{"formula": "B2 ScCd", "sg": "Pm-3m", "xc": "rev-vdW-DF2", "C44 [GPa]": 59.03, "Hill-averaged Poisson ratio": 0.300, "longitudinal sound speed in the polycrystalline material [km s⁻¹]": 4.364, "transverse acoustic velocity vT in polycrystalline form [km s⁻¹]": 2.332, "Debye temperature derived from elastic moduli [K]": 277.5}
{"formula": "Mg2PBr", "case": "freestanding sheet", "xc": "GGA-PBEsol", "theoretical energy band gap [eV]": 0.7}
{"formula": "CdSnO2", "sg": "P4/nmm", "case": "P = 1.5 GPa", "xc": "optB88-vdW", "effective mass of electrons [m_e]": 0.61}
{"formula": "wurtzite CdS", "sg": "P63mc", "xc": "LDA", "theoretical energy band gap [eV]": 1.2, "observed": "band gap = 2.4 eV (greenockite)"}
{"formula": "CoNiGeSi", "sg": "Pmm2", "xc": "LAK", "N(E) within ~0.2 eV of EF [states/eV per atom]": 0.510, "mean carrier speed at the Fermi energy [10⁵ m/s]": 3.094}
{"formula": "ordered Ge0.3125Si0.6875", "sg": "Pm", "case": "under biaxial strain of +1% in the (001) plane", "xc": "r²SCAN", "direction-averaged hole mass mh (harmonic mean) [m_e]": 0.185, "elastic strain energy [meV atom⁻¹]": 2.720, "average in-plane normal stress (+ tensile, − compressive) [GPa]": 2.132}
{"formula": "PbGeP2", "sg": "R3m", "xc": "rev-vdW-DF2", "heat of formation [eV atom⁻¹]": 0.1}
{"formula": "Ti2AlN", "sg": "P6_3/mmc", "case": "under biaxial strain of -3% in the (0001) plane, other dimensions fixed", "xc": "r²SCAN", "N(E) within ~0.2 eV of EF [states/eV per atom]": 0.420}
{"formula": "Co2GaSn", "sg": "P4/mmm", "case": "P = 9 GPa", "xc": "GGA-PBEsol", "mean carrier speed at the Fermi energy [10⁵ m/s]": 4.345, "max. atomic spin moment ms [μ_B]": 0.681}
{"formula": "CSi3", "sg": "P-4m2", "xc": "GGA-PBEsol", "incompressibility [GPa]": 124}
{"formula": "cubic tantalum carbide", "xc": "r²SCAN", "density of states at the Fermi level [states/eV per atom]": 0.313, "mean carrier speed at the Fermi energy [10⁵ m/s]": 10.05}
{"formula": "In4AlP4As", "sg": "Imm2", "xc": "GGA-PBEsol", "direction-averaged hole mass mh (harmonic mean) [m_e]": 0.140}
{"formula": "ordered Ta0.5Nb0.5P", "sg": "Pmm2", "xc": "GGA-PBEsol", "atomic volume [Å³/atom]": 16}
{"formula": "Ga4PAs3", "sg": "P3m1", "xc": "GGA-PBEsol", "atomic volume [Å³/atom]": 22}
{"formula": "K3CoF6", "sg": "Fm-3m", "case": "+4.5% biaxial strain in the (001) plane, other dimensions held", "xc": "GGA-PBEsol", "N(E) within ~0.2 eV of EF [states/eV per atom]": 0.709, "degree of spin polarisation around EF [%]": -100, "max. atomic spin moment ms [μ_B]": 3.102, "elastic strain energy [meV atom⁻¹]": 14.61, "average in-plane normal stress (+ tensile, − compressive) [GPa]": 3.347}
{"formula": "CsCuBr3", "sg": "C2221", "xc": "PBE0", "theoretical direct band gap [eV]": 1.391}
{"formula": "willemite-II silicon nitride", "case": "under biaxial strain of +3% in the (111) plane", "xc": "GGA-PBEsol", "theoretical energy band gap [eV]": 3.4, "observed": "unstrained Si3N4 (amorphous): band gap = 5.0 eV (stoichiometric)"}
{"formula": "manganese diboride", "sg": "P6/mmm", "xc": "GGA-PBEsol", "remark": "not the ground state", "atomic volume [Å³/atom]": 7, "observed": "volume = 7.93 Å³/atom (diffraction)"}
{"formula": "Dion–Jacobson layered perovskite CsLaNb2O7", "case": "uniaxial strain ε = +1% along [100]", "xc": "r²SCAN", "direction-averaged hole mass mh (harmonic mean) [m_e]": 1.592}
{"formula": "TaSbO5", "sg": "P2/m", "xc": "HSE", "theoretical direct band gap [eV]": 3.211}
{"formula": "InGa2As3", "sg": "Imm2", "case": "P = 1 GPa", "xc": "GGA-PBEsol", "longest Ga bond length in the first coordination shell [Å]": 2.458, "ΔV/V [%]": -1.519}
{"formula": "Be3MgO4", "sg": "Amm2", "xc": "GGA-PBE", "theoretical energy band gap [eV]": 5.3}
{"formula": "lithium indium tungstate", "sg": "C2/c", "xc": "GGA-PBEsol", "atomic volume [Å³/atom]": 12, "observed": "volume = 11.47 Å³/atom (293 K, diffraction)"}
{"formula": "Pr2SnPb2", "sg": "P4/mbm", "xc": "PET-OMat-S (machine-learned potential)", "heat of formation [eV atom⁻¹]": -0.5}